LiEuPSe4 (Ama2) was studied in DFT (PBEsol), where its m_spin(Eu) equals 6.70 μ_B. When BaMn2As2 (I4/mmm) is measured, the band gap is 0.86 eV (single crystal, infrared transmission). BaMn2As2 (I4/mmm) (on the r2SCAN structure) was studied in PBEsol+DMFT at 600 K, paramagnetic, where its computed VBM–CBM gap equals 0.0 eV. Within HSEsol, orthorhombic perovskite neodymium scandate is found to have a formation energy per atom of -3.7 eV per atom. In the lab, NaBr (Fm-3m) shows a C44 of 9.7 GPa (rock-salt, single crystal, 293 K). rock salt sodium bromide (Fm-3m) was studied in RPBE, where its stiffness matrix element C33 equals 29.6 GPa, its stiffness matrix element C44 equals 9.5 GPa and its stiffness matrix element C66 equals 9.5 GPa. Au2HfAl (Fm-3m) was studied in DFT (r2SCAN), where its E_coh equals 4.73 eV per atom. As measured, LaP (Fm-3m) has a formation enthalpy of -72.2 kcal/mol (NaCl type). Within vdW-DF2, rock-salt LaP (Fm-3m) is found to have a formation energy per atom of -1.7 eV per atom. zircon-type yttrium chromate(V) was studied in PBE0, where its formation energy per atom equals -2.6 eV per atom. In experiments on AlSb (F-43m), the formation enthalpy is -50.4 kJ/mol (298 K, tabulated standard enthalpy). aluminum antimonide (F-43m) was studied in DFT (r2SCAN), where its formation energy per atom equals -0.3 eV per atom. In the lab, LaAlO3 (R-3c) shows a C11 of 337 GPa (Brillouin scattering and ultrasound), a C12 of 151 GPa (Brillouin scattering and ultrasound) and a C13 of 93 GPa (Brillouin scattering and ultrasound). Within HSEsol, rhombohedral LaAlO3 (R-3c) is found to have an isotropic shear modulus of 107 GPa, an effective isotropic Young modulus Y of 275 GPa, an isotropic Poisson's ratio of 0.283, a stiffness matrix element C11 of 358 GPa, a stiffness matrix element C12 of 156 GPa and a stiffness matrix element C13 of 112 GPa. In experiments on ZnGeAs2 (I-42d), the transverse speed of sound is 2.73 km/s and the Debye temperature is 263 K (from elastic constants). Within r2SCAN+D4, chalcopyrite zinc germanium arsenide (I-42d) is found to have a compressional wave velocity vp of 4.95 km/s, a transverse speed of sound of 2.88 km/s and a Debye temp. of 336 K. As measured, LaB6 (Pm-3m) has a Young's modulus of 400 GPa, a Poisson's ratio of 0.2, a C11 of 453.3 GPa (single crystal, 300 K, sound velocity) and a C12 of 18 GPa (single crystal, 200 K, ultrasonic). lanthanum hexaboride (Pm-3m) was studied in SCAN, where its isotropic shear modulus equals 138 GPa, its effective isotropic Young modulus Y equals 330 GPa, its isotropic Poisson's ratio equals 0.198, its stiffness matrix element C11 equals 497 GPa, its stiffness matrix element C12 equals 24.8 GPa and its stiffness matrix element C13 equals 24.8 GPa. Within optB86b-vdW, Fe2VSn (Fm-3m) is found to have a m_spin(Fe) of 1.35 μ_B and a m_spin(V) of 0.00 μ_B. Ag7PbP3S12 (P2_1/c) was studied in AM05, where its a equals 10.755 Å, its b lattice parameter equals 9.858 Å, its cell parameter along the c axis equals 21.176 Å and its angle β between lattice vectors a and c equals 119.17 deg. When TiSi (Pnma) is measured, a = 6.55, b = 3.64, c = 4.99 Å (published cell of synthetic TiSi, on the paper's own axes). Within RPBE, FeB-type TiSi (Pnma) is found to have an a of 6.586 Å, a b lattice parameter of 3.670 Å and a cell parameter along the c axis of 5.041 Å. double perovskite Ba2YbTaO6 was studied in revPBE+D3 (remark: in its own antiferromagnetic order), where its magnetic moment equals 0.0 μ_B/atom. Within hybrid DFT (HSE06), sodium ditungstate (Cmce) is found to have a computed VBM–CBM gap of 5.5 eV. In the lab, RbSb (P212121) shows a band gap of 0.88 eV. RbSb (P2_12_12_1) was studied in B3LYP, where its computed VBM–CBM gap equals 1.4 eV. In the lab, Li2IrO3 (C2/m) shows a highest zone-centre phonon of 640 cm⁻¹ (powder, micro-Raman). alpha-lithium iridate was studied in B3LYP (remark: without LO-TO splitting), where its highest phonon wavenumber at q = 0 (without LO–TO splitting) equals 688 cm⁻¹. LiCa3OsO6 (R-3c) was studied in LAK (remark: in its own antiferromagnetic order), where its magnetic moment equals 0.0 μ_B/atom. Measurements on Ti (P63/mmc) find a bulk modulus of 108.4 GPa (α). Within MS2, hexagonal close-packed titanium is found to have a K0 of 122 GPa. Measurements on AuSe (C2/m) find a formation enthalpy of -9.008 kJ/mol. Within r2SCAN+rVV10, gold monoselenide (C2/m) is found to have a formation energy per atom of -0.1 eV per atom. In the lab, NaH (Fm-3m) shows a = 4.89 Å (rock salt). NaH (Fm-3m) was studied in B3LYP, where its a equals 4.808 Å. As measured, ThS (Fm-3m) has a volume of 22.93 Å³/atom (diffraction). Within DFT (PBEsol), ThS (Fm-3m) is found to have an atomic volume of 23 A^3/atom. Measurements on Yb2CdS4 (Fd-3m) find a volume of 24.24 Å³/atom (diffraction). Within vdW-DF2, spinel Yb2CdS4 is found to have an atomic volume of 27 A^3/atom. Experimentally, BeO (P63mc) has a static permittivity of 6.7 (ceramic). Within r2SCAN+D4, wurtzite BeO (P63mc) is found to have a total (electronic + ionic) dielectric constant of 7. Within revPBE+D3, orthorhombic cesium lead tribromide is found to have a stiffness matrix element C33 of 18.3 GPa, a stiffness matrix element C44 of 5.5 GPa and a stiffness matrix element C66 of 6.1 GPa. In experiments on PrAlO3 (R-3c), a = 5.334, c = 12.97 Å (rhombohedral, hexagonal cell). PrAlO3 (R-3c) was studied in DFT-LDA, where its a equals 5.294 Å and its cell parameter along the c axis equals 12.827 Å. Within PBE+D3, CuMnO2 (C2/m) is found to have a formation energy per atom of -1.2 eV per atom. Within r2SCANh, LaPdBi (F-43m) is found to have a formation energy per atom of -1.2 eV per atom. Experiment gives Er3Al5O12 (Ia-3d) a Debye temperature of 630 K. ErAG garnet was studied in revTPSS, where its compressional wave velocity vp equals 7.16 km/s, its transverse speed of sound equals 4.11 km/s and its Debye temp. equals 616 K. When Nb3Se5Cl7 (P21/m) is measured, the band gap is 1.49 eV (monoclinic, 300 K). Nb3Se5Cl7 (P2_1/m) was studied in PBE0 (remark: it relaxed far from the starting structure), where its computed direct band gap equals 2.99 eV. Within rVV10, Eu3S4 (I-43d) is found to have a m_spin(Eu) of 6.42 μ_B.